Simulation summary

rocksalt barium sulfide, based on the r²SCAN-rVV10 crystal structure
functional: G0W0 from HSE06
computed direct gap E_g^dir: 4.23 eV
experiment: smallest direct gap = 3.94 eV (NaCl type, single crystal, 2 K, direct gap at X point)

CsH2PO4 in P21/m
functional: r2SCAN0
computed direct gap E_g^dir: 8.34 eV

hcp titanium
functional: r2SCAN0
bulk modulus: 133 GPa
experiment: bulk modulus = 106.4 GPa (polycrystal, 293 K, resonant ultrasound spectroscopy)

rocksalt uranium monoxide
functional: r2SCAN+rVV10
spin moment at the U site: 1.67 μ_B

Tl₆SI₄ in #128
functional: LAK
lattice parameter a: 9.595 angstrom
unit cell dimension c: 10.027 angstrom
experiment: a = 9.176, c = 9.588 Å (293 K, diffraction)

tetragonal silver indium sulfide
functional: r2SCAN+D4
formation energy from the elements: -0.57 eV atom⁻¹

trippkeite (copper(II) metaarsenite)
functional: revPBE+D3
spin moment at the Cu site: 0.63 μ_B

L21 Co₂FeGe
functional: DFT-r2SCAN
magnetization M: 1.50 μ_B/atom
experiment: saturation moment per atom = 1.39 μB (at 4.2 or 5 K)

FeGe(OH)₆ in #1
functional: DFT-PBE
bulk modulus: 75 GPa
experiment: FeGe(OH)6 (tetragonal stottite, P42/n): bulk modulus = 78.4 GPa (single crystal, 300 K, high-pressure single-crystal X-ray diffraction)

rutile iron(II) fluoride in #136
functional: RPBE
bulk modulus: 81 GPa
experiment: bulk modulus = 100 GPa

linnaeite (tricobalt tetrasulfide)
functional: DFT-PBEsol
cell volume per atom: 13.7 A^3/atom
experiment: volume = 14.91 Å³/atom (diffraction)

monoclinic germanium phosphide
functional: BEEF-vdW
computed direct gap E_g^dir: 1.17 eV
experiment: band gap = 0.9 eV

Bi12SiO20 in I23
functional: PBE0
cell volume per atom: 15.9 A^3/atom
experiment: volume = 15.63 Å³/atom (diffraction)

cubic cesium lead chloride in #221, based on the r²SCAN-rVV10 crystal structure
functional: r2SCANh
computed energy band gap: 2.82 eV

KZn₄(BO₃)₃ in #13, using the r²SCAN-relaxed structure
functional: PBE0
computed energy band gap: 5.50 eV

thulium nickel borocarbide (TmNi₂B₂C) in #139
functional: r2SCAN+D4
formation energy from the elements: -0.60 eV atom⁻¹

AuGa2 in Fm-3m
functional: B3LYP
isotropic modulus of rigidity: 15.4 GPa
polycrystalline Young's modulus E: 42.1 GPa
aggregate Poisson's ratio: 0.368
stiffness matrix element C11: 66.6 GPa
stiffness matrix element C12: 46.4 GPa
stiffness matrix element C13: 46.4 GPa

AlB2-type titanium diboride
functional: optB86b-vdW
cell volume per atom: 8.5 A^3/atom
experiment: volume = 8.55 Å³/atom (diffraction)

yttrium orthoaluminate perovskite
functional: BLYP
remark: of the electrons alone, at long wavelengths
refractive index: 2.00
refractive index anisotropy (Δn): 0.0344
experiment: refractive index = 1.95, size of the birefringence = 0.017 (single crystal, at 589 nm)

H-phase Ti₂AlC
functional: PBE0
T_D: 756 K
experiment: Debye temperature = 741 K (polycrystal, from elastic constants, resonant ultrasound spectroscopy)

thorium monosilicide (ThSi) in #62
functional: r2SCAN0
cell volume per atom: 24.3 A^3/atom
experiment: volume = 24.08 Å³/atom (diffraction)

rocksalt cobalt(II) oxide in #225
functional: DFT (LDA)
remark: the same as without the splitting, since it is a metal in LDA
NAC-corrected ω_max at Γ: 376 cm-1
experiment: zone-centre LO phonon = 552 cm⁻¹ (rock-salt, 298 K, IR reflectance)

monoclinic tungsten dioxide
functional: AM05
magnetization M: 0.00 μ_B/atom

α-manganese(III) oxide in #61
functional: B3LYP
lattice parameter a: 9.493 angstrom
b lattice parameter: 9.541 angstrom
unit cell dimension c: 9.446 angstrom
experiment: a = 9.405, b = 9.423, c = 9.416 Å (diffraction, on the paper's own axes)

pyrite-type manganese diselenide in #205
functional: HSEsol
formation energy from the elements: -0.73 eV atom⁻¹
experiment: formation enthalpy = -180.5 kJ/mol (298 K)

skutterudite iridium triarsenide
functional: LAK
stiffness matrix element C33: 258 GPa
stiffness matrix element C44: 88.4 GPa
stiffness matrix element C66: 88.4 GPa

Fe3Al2Si4 in Cmcm
functional: vdW-DF-cx
spin moment at the Fe site: 0.00 μ_B

triclinic copper tungstate
functional: BLYP
spin moment at the Cu site: 0.56 μ_B
experiment: ordered moment = 0.67 μB (triclinic cuproscheelite, for Cu)

LuNi intermetallic in #62
functional: revPBE+D3
lattice parameter a: 6.749 angstrom
b lattice parameter: 4.056 angstrom
unit cell dimension c: 5.257 angstrom

antifluorite sodium telluride
functional: revPBE+D3
formation energy from the elements: -0.92 eV atom⁻¹
experiment: formation enthalpy = -84 kcal/mol (298 K)

ThMn12-type titanium beryllide
functional: r2SCANh
magnetization M: 0.00 μ_B/atom

rocksalt zirconium carbide in #225
functional: PBE0
cell volume per atom: 12.9 A^3/atom
experiment: volume = 12.98 Å³/atom (298 K, diffraction)